tokyoite (Ba2MnV2O8(OH)): calculated and measured properties

Volume
- calculated, r2SCAN+U: 13.69 Å³/atom
- measured: 13.60 Å³/atom (293 K, diffraction)